Calculated properties

compound & space group & system & method & remark & result & measured \\
\hline
silicon carbide & P3m1, trigonal & uniaxially strained by +1% along [11̄00] & PET-OMAD-S (machine-learned potential) & - & strain energy per atom 1.449 meV atom⁻¹; uniaxial stress (tension positive) 4.428 GPa & - \\
TaMn₂Ga & P4/mmm, tetragonal & - & r²SCAN & - & lattice parameter along the a axis 4.057 Å; lattice parameter c 3.371 Å; theoretical density 10.79 g/cm^3; mean distance to the closest neighbouring atom 2.637 Å & - \\
SrCuMnGe₂ & C2, monoclinic & - & PET-OMat-S (machine-learned potential) & not the ground state & polycrystalline transverse sound velocity 2.489 km/s; θD^el 305.7 K & - \\
ZrAuGa & P-6m2 & - & r²SCAN & - & mean density of states in a window of roughly ±0.4 eV centred on EF 0.309 states/eV per atom & - \\
AsOF & P2₁, monoclinic & (010) biaxial strain, ε = +1% & PBEsol+D3(BJ) & - & calculated energy gap 3.79 eV & - \\
NdNb₂Al₄ & I4/mmm, tetragonal & - & PBEsol & doubtful & E_form -0.37 eV per atom & - \\
Pd₂Au₈InSn & P1̄, triclinic & (001) biaxial strain, ε = -1.5% & PBEsol & - & calculated energy gap 0.00 eV & - \\
Ta₅Sn & Cmmm, orthorhombic & - & AM05 & doubtful: it includes the strain energy of another functional's geometry & E_form -0.02 eV per atom & - \\
CdWF₆ & R3̄, rhombohedral & - & r²SCAN & doubtful & volume per atom 19.8 Å³/atom & - \\
Ti₄Co₂AgIn₄ & P2/m, monoclinic & - & PBEsol+DMFT & - & largest lasting magnetic moment of any d shell in the paramagnetic regime 0.199 Bohr magnetons; largest equal-time local magnetic moment of any d shell 1.656 Bohr magnetons; quasiparticle mass enhancement 1.233 & - \\
Hg₃SeTe₂ & I4̄m2, tetragonal & - & Stillinger-Weber (force field) & - & volume per atom 31.8 Å³/atom & - \\
VInF₃ & Pm3̄m, cubic & - & PBEsol & - & max. atomic spin moment ms 2.486 Bohr magnetons & - \\
C₄HN₅ & P2₁/c, monoclinic & 2 GPa & r2SCAN+D3(BJ) & - & lattice parameter along the a axis 5.872 Å; lattice parameter b 10.17 Å; lattice parameter c 7.413 Å; theoretical density 1.789 g/cm^3; mean distance to the closest neighbouring atom 1.195 Å; smallest first-neighbour distance of carbon 1.153 Å & C4HN5 (P21/c): a = 6.016, b = 11.217, c = 7.562 Å (single crystal, 200 K, single-crystal X-ray diffraction, on the paper's own axes) \\
In2CS & I-42d & +4.5% uniaxial strain along [110] & GLLB-SC & - & conduction-band effective mass 0.09 m0 & - \\
Mo₈Ru & I4/mmm, tetragonal & - & r²SCAN & - & mean density of states in a window of roughly ±0.2 eV centred on EF 0.827 states/eV per atom; G_VRH 115.9 GPa; Hill Young's modulus EH 304.8 GPa; elastic stiffness constant C11 468.7 GPa; elastic stiffness constant C12 176.2 GPa; elastic stiffness constant C13 177.9 GPa & - \\
Ge₃Si₃N₈ & R3, rhombohedral & - & LDA & - & conduction-band effective mass 0.47 m0 & - \\
CsUZrTe₅ & Pmma, orthorhombic & +1.5% shear, axes [001] and [010] & PBEsol+D3(BJ)-ATM & - & mean density of states in a window of roughly ±0.4 eV centred on EF 0.884 states/eV per atom; electron spin polarization in an energy window around EF 69.16 %; max. atomic spin moment ms 1.784 Bohr magnetons & - \\
Ag4SiCO6 & Pm & - & PBEsol & - & E_form -1.06 eV per atom & - \\
HgIn4Sb4Se & R3m & -0.8% uniaxial strain along [11-20] & PET-OMat-S (machine-learned potential) & - & volume per atom 35.4 Å³/atom & - \\
RbPdF₆ & R3̄m, rhombohedral & - & SevenNet-l3i5 (machine-learned potential) & - & elastic stiffness constant C44 2.43 GPa; ν_VRH 0.348 & - \\
PdRu8 & I4/mmm & - & MACE-MPA-0 (machine-learned potential) & - & compression modulus 278 GPa & - \\
Y4Au3Sb & I4/mmm & - & BEEF-vdW & - & volume per atom 24.6 Å³/atom & - \\
Ga₄SnSb₂Te & Fmm2, orthorhombic & (001) biaxial strain, ε = +1.6% & PBEsol & - & volume per atom 29.6 Å³/atom & - \\
sodium chloride & R3m, rhombohedral & (112̄0) biaxial strain, ε = +1.5% & r²SCAN & doubtful & hole effective mass (harmonic mean over directions) 2.600 m0 & - \\
K₃Na₂Br₅ & I4/mmm, tetragonal & same cell size and shape as K₃In₂Br₅ & HSEsol & - & calculated Eg (direct) 4.909 eV & - \\
In₃Ga₃PAs₅ & R3, rhombohedral & uniaxially strained by +0.5% along [0001] & r²SCAN & - & volume per atom 25.2 Å³/atom & - \\
MnCo & Pm-3m & +3% uniaxial strain along [001] & r²SCAN & - & magnetization M 2.02 μB/atom & - \\
half-Heusler MgCuSb & F-43m & - & PET-OMat-S (machine-learned potential) & without LO-TO splitting & highest-frequency Γ mode without LO–TO splitting 206 cm^-1 & - \\
WFeIr₆ & P4/mmm, tetragonal & - & HSE06 & - & volume per atom 14.1 Å³/atom & - \\
Au2HgSiSe4 & I-42m & - & r2SCAN0 & - & calculated Eg (direct) 0.884 eV & - \\
strontium oxide & P6₃/mmc, hexagonal & (112̄0) biaxial strain, ε = +2% & HSE06 & - & lattice parameter along the a axis 3.596 Å; lattice parameter c 6.331 Å; theoretical density 4.930 g/cm^3; mean distance to the closest neighbouring atom 2.584 Å; smallest first-neighbour distance of strontium 2.584 Å; maximum distance from Sr to its first-shell neighbors 2.627 Å & unstrained SrO (rock salt, Fm-3m): density = 4.99 g/cm³ (300 K, X-ray density) \\
Ta₂TiSiC₄ & P3m1, trigonal & (101̄0) biaxial strain, ε = +1% & r²SCAN & - & lattice parameter c 10.88 Å; theoretical density 7.748 g/cm^3; mean distance to the closest neighbouring atom 2.001 Å; smallest first-neighbour distance of silicon 1.911 Å; maximum distance from Si to its first-shell neighbors 1.992 Å; out-of-plane strain normal to (101̄0) -0.926 % & - \\